{"formula": "ordered Ga0.5Al0.5P(11-20) surface", "sg": "R-3m", "case": "thickness t = 5.8 Å", "xc": "hybrid DFT (HSE06)", "ionization energy [eV]": 5.37}
{"formula": "Ti2Co8CuNi", "sg": "P-4m2", "xc": "PBEsol+DMFT", "largest lasting moment of a d shell in the paramagnet [μB]": 0.509, "largest instantaneous moment of a d shell [μB]": 1.618, "mass enhancement of the quasiparticles": 1.869}
{"formula": "HfPdAu2", "sg": "Pmmn", "case": "neutral Hf_Au center, 32-atom cell, μi = μi(pure element)", "xc": "optPBE-vdW", "remark": "doubtful: it includes the strain energy of another functional's geometry", "formation energy [eV]": 0.87}
{"formula": "Ca2MgCu3As4", "sg": "C222", "case": "Co_Cu center (4-fold site), substituted fraction x = 1/9", "xc": "hybrid DFT (HSE06)", "remark": "doubtful: it includes the strain energy of another functional's geometry", "substitution energy [eV]": 0.15}
{"formula": "2H β-gallium selenide", "measured": "band gap 2.01 eV (295 K, photoluminescence peak)", "xc": "HSE06+D3(BJ)", "theoretical widest gap near the Fermi level [eV]": 1.448, "theoretical gap between filled and empty levels [eV]": 1.448}
{"formula": "KMg4Sb3", "sg": "P4/mmm", "case": "neutral Va_Sb center (8-fold site), 32-atom supercell", "xc": "hybrid DFT (HSE06)", "remark": "doubtful", "theoretical widest gap near the Fermi level [eV]": 0.486, "net spin moment of the cell [μB]": 0.500, "largest spin moment on one atom [μB]": 0.007}
{"formula": "La4CSe3", "sg": "P2/c", "xc": "DFT (PBEsol)", "bulk modulus [GPa]": 79}
{"formula": "copper germanium selenide(1 0 0) surface", "sg": "Cmc2_1", "case": "thickness t = 5.8 Å", "xc": "DFT (PBEsol)", "ionization energy [eV]": 5.03}
{"formula": "MgCu5", "sg": "P6/mmm", "xc": "hybrid DFT (HSE06)", "density of states within about 0.4 eV of the Fermi level [states/eV per atom]": 0.267}
{"formula": "SrLaGa2", "sg": "P-1", "case": "neutral Ga_La center, 32-atom cell, μi = μi(pure element)", "xc": "DFT (PBEsol)", "formation energy [eV]": 1.35}
{"formula": "stannite Cu2CdSiTe4", "sg": "I-42m", "case": "Mn_Cu center, substituted fraction x = 1/8", "xc": "DFT (r2SCAN)", "remark": "doubtful: the moment doesn't fit the electron count, so bands are partly filled on this k-mesh", "net spin moment of the cell [μB]": 4.368, "largest spin moment on one atom [μB]": 4.152}
{"formula": "HfZrS2Se2", "sg": "C2/m", "case": "sheet, 2 layers", "xc": "r2SCAN+D3(BJ)", "cleavage energy [J/m2]": 0.35}
{"formula": "Pd6Au5Ag", "sg": "P2/m", "xc": "optPBE-vdW", "remark": "doubtful: it includes the strain energy of another functional's geometry", "formation energy [eV/atom]": -0.07}
{"formula": "Mg4Rh2SnGe", "sg": "P-6m2", "xc": "DFT (PBEsol)", "lowest optical phonon at the zone centre (negative if imaginary) [cm⁻¹]": 78.44}
{"formula": "Pd8Au3", "sg": "C2/m", "xc": "DFT (r2SCAN)", "lattice constant a [Å]": 8.893, "lattice constant b [Å]": 3.950, "lattice constant c [Å]": 10.13}
{"formula": "HfTiV2Ge2", "sg": "I4mm", "case": "Ta_V center, substituted fraction x = 1/10", "xc": "DFT (PBEsol)", "substitution energy [eV]": 0.16}
{"formula": "Na2ScO6I", "sg": "R-3", "xc": "MACE-MPA-0 (machine-learned potential)", "bulk modulus [GPa]": 100}
{"formula": "CdZn3S3Te(0 1 0) surface", "sg": "Cm", "case": "thickness t = 7.9 Å", "xc": "DFT (PBEsol)", "surface energy [J/m2]": 0.22}
{"formula": "InGa2Al2P5(0 1 0) surface", "sg": "Cm", "case": "thickness t = 3.9 Å", "xc": "r2SCAN+SOC", "remark": "doubtful: it includes the strain energy of another functional's geometry", "surface energy [J/m2]": 0.72}
{"formula": "HfGeO4", "sg": "I41/a", "case": "As substituting for Ge, 25% As", "xc": "hybrid DFT (HSE06)", "lattice constant a [Å]": 4.886, "lattice constant c [Å]": 10.50, "change in volume per atom [%]": 1.237}
{"formula": "Ga3SiCN3", "sg": "Pm", "xc": "DFT (PBEsol)", "elastic Debye temperature [K]": 707.0}
{"formula": "ZrSn2Se6", "sg": "P-31c", "xc": "hybrid DFT (HSE06)", "remark": "doubtful", "theoretical band gap [eV]": 0.46}
{"formula": "Ca4La2As3O2", "sg": "I4/mmm", "case": "neutral O interstitial, 44-atom cell", "xc": "vdW-DF-C09", "remark": "doubtful", "density of states within about 0.4 eV of the Fermi level [states/eV per atom]": 0.149}
{"formula": "Ir2Rh", "case": "thin (001)-oriented layer, around 11 angstroms thick, outermost rhodium swapped out for cobalt", "xc": "HSEsol", "net magnetic moment [μB/atom]": 0.43}
{"formula": "La3RhPt2In3", "sg": "P-62m", "case": "(10-10) surface, 19.9 Å film", "xc": "hybrid DFT (HSE06)", "density of states within about 0.2 eV of the Fermi level [states/eV per atom]": 0.555}
{"formula": "ZnIn2Se4", "sg": "P-42m", "xc": "PET-OMat-S (machine-learned potential)", "elastic constant C44 [GPa]": 26.22, "Poisson's ratio (Hill average)": 0.274, "longitudinal speed of sound in a polycrystal [km/s]": 3.378, "transverse speed of sound in a polycrystal [km/s]": 1.886, "elastic Debye temperature [K]": 205.0}
{"formula": "ordered Nb3Al0.5Ga0.5", "sg": "Pm-3", "xc": "DFT-LDA", "theoretical band gap [eV]": 0.00}
{"formula": "BaIrRhB2", "sg": "I-4m2", "xc": "DFT (PBEsol)", "formation energy [eV/atom]": -0.51}
{"formula": "Ba2Bi2LiAgS2Se4", "sg": "Amm2", "xc": "DFT (r2SCAN)", "density [g/cm³]": 6.159, "mean distance to the nearest neighbour [Å]": 2.725, "lattice constant a [Å]": 10.65, "lattice constant b [Å]": 4.295, "lattice constant c [Å]": 13.99, "mean distance from Li to its 4 nearest neighbours [Å]": 2.532}
{"formula": "nickel disilicide", "sg": "I4/mmm", "case": "biaxially strained by -0.75% in the (001) plane", "xc": "DFT (PBEsol)", "lattice constant a [Å]": 3.783, "lattice constant c [Å]": 5.446}
{"formula": "W2MoSe2S2Te2", "sg": "Cm", "xc": "rev-vdW-DF2", "theoretical band gap [eV]": 0.75}
{"formula": "HfZrTi2O8", "sg": "I-4", "xc": "WC", "remark": "doubtful: it includes the strain energy of another functional's geometry", "formation energy [eV/atom]": -3.35}